First-principles data

r²SCAN+rVV10 predicts that the (110) surface plane of Ga2 N1 Ta3 (P4₁32, no. 213) has a surface energy per unit area of 2.20 J m⁻². r²SCAN predicts that As2 Li1 Tc3 (C2/m, no. 12) has a cell volume per atom of 16.2 Å³ per atom. r²SCAN+rVV10 predicts that Ba6 Mg23 (Fm-3m, no. 225) has a bulk modulus of 26 GPa. r²SCAN gives Ag2ZnSnSeS3 (Cm) a net magnetic moment μ of 0.00 μB/atom. r²SCAN gives C1 Fe2 Si1 U1 (Cmcm, no. 63) a net magnetic moment μ of 0.00 μB/atom. r²SCAN predicts that Pd1 Si3 Y3 (C2/m, no. 12) has a cell volume per atom of 20.5 Å³ per atom. r²SCAN gives Pd13Te3 (Fd-3m) a net magnetic moment μ of 0.00 μB/atom. r²SCAN+U predicts that natalyite (NaVSi₂O₆) has a cell volume per atom of 10.7 Å³ per atom. In experiments on it, the volume is 10.67 Å³/atom (296 K, diffraction). r²SCAN gives La2CuIn3 (P3m1) a cell volume per atom of 26.8 Å³ per atom. r²SCAN predicts that the (110) surface of beta1-Cu3Al (Fm-3m) has a r2SCAN-calculated energy of nondissociative adsorption of H₂O of -0.55 eV. r²SCAN+rVV10 predicts that the (10-10) surface of KMo3Te3 (P63/m) has an E_vac − EF of 3.19 eV. optB86b-vdW gives LaBeN (Cmcm) a cell volume per atom of 16.2 Å³ per atom. r²SCAN+U predicts that BaCr(PO4)2 (C2/m) has a ρ of 3.97 g cm⁻³ and a formation energy with respect to competing phases of 7 meV atom⁻¹. DD-r²SCANH gives alpha-cristobalite silicon(IV) oxide (P4₁2₁2, no. 92) a calculated electronic band gap of 10.51 eV. When SiO2 (amorphous, fused silica) is measured, the band gap is 9.0 eV (298 K). r²SCAN predicts that the (110) surface plane of Al1 In1 N2 (Pna2₁, no. 33) has a surface energy per unit area of 1.89 J m⁻². r²SCAN gives N48 Re1 W7 Zr24 (Cm, no. 8) a cell volume per atom of 12.5 Å³ per atom.